{"formula": "Tb16PdP15", "sg": "Im-3m", "xc": "r2SCAN", "atomic volume [Å3/atom]": 23}
{"formula": "γ-WO3", "experimental value": "volume 13.24 Å³/atom (diffraction)", "xc": "r2SCAN+rVV10", "atomic volume [Å3/atom]": 13}
{"formula": "Ag3InI6", "sg": "C2", "xc": "r2SCAN+rVV10", "atomic volume [Å3/atom]": 37}
{"formula": "Ga2SnO4", "sg": "P-62c", "xc": "HSE06", "atomic volume [Å3/atom]": 15}